First-principles data

## FePtPd6 (space group P4/mmm), with the lattice vectors of FePtNi6
DFT-PBEsol results
mean NN distance: 2.476 Å
mean Pd-site bond distance (CN = 12): 2.511 Å

## Sc2AlN3 (space group P-3m1)
MACE-MPA-0 (machine-learned potential) results
lowest zone-center optical phonon frequency (negative if imaginary): 180.1 cm-1

## InLiMoO4 (space group Cm)
DFT-PBEsol results
formation energy per atom: -1.79 eV per atom

## ScLuO3 (space group C2/m)
DFT-PBE results
cell volume per atom: 12.4 Å³/atom

## GaAlS3 (space group Cc), +1.5% biaxial strain in the (001) plane
GW (G₀W₀@PBE) results
calculated bandgap: 3.65 eV

## Ba2Ru2N3F3 (space group Fmm2), -0.8% uniaxial strain along [100]
DFT-PBE results
cell volume per atom: 19.5 Å³/atom

## ordered Na0.5Li0.5NbO3 (space group R3)
GW (G₀W₀@PBEsol) results
calculated min. direct gap: 4.853 eV

## WZrS4, sheet
DFT-PBE results
E_vac − EF: 6.06 eV

## MoRu3 (space group P-6m2), uniaxial strain ε = +3% along [11-20]
DFT-PBE results
c-axis lattice parameter: 8.685 Å
density: 11.49 g/cm3
mean NN distance: 2.672 Å
minimum first-shell distance around Mo: 2.730 Å
longest Mo bond length in the first coordination shell: 2.825 Å
average Poisson strain: -0.828 %

## PtPd3Ge2Si2 (space group Amm2)
MACE-MPA-0 (machine-learned potential) results
cell volume per atom: 15.1 Å³/atom

## CaAl2HfO6 (space group Imm2)
AM05 results
conduction-band effective mass: 1.11 mₑ

## Zr2TaCo2Si3 (space group Cmc2_1), +0.8% equibiaxial strain in (001)
DFT-PBEsol results
longest Zr bond length in the first coordination shell: 3.373 Å
εzz (z normal to the (001) plane): -0.497 %

## La3Pb7 (space group Cmmm)
PET-MAD-S 1.6 (machine-learned potential) results
formation energy per atom: -0.63 eV per atom

## BaMnSb2 (space group I4/mmm), +1.5% uniaxial strain along [001], other dimensions held
DFT-PBEsol results
mean NN distance: 3.007 Å
minimum first-shell distance around Sb: 2.691 Å
longest Sb bond length in the first coordination shell: 3.103 Å

## ordered Ta0.5Nb1.5AsN (space group Cm)
DFT-PBE results
formation energy per atom: -0.60 eV per atom

## CaIrO3 (space group Cmcm), +0.8% biaxial strain in the (001) plane
SevenNet-l3i5 (machine-learned potential) results
cell volume per atom: 11.8 Å³/atom
experiment: unstrained CaIrO3 (Cmcm): volume 11.34 Å³/atom (diffraction)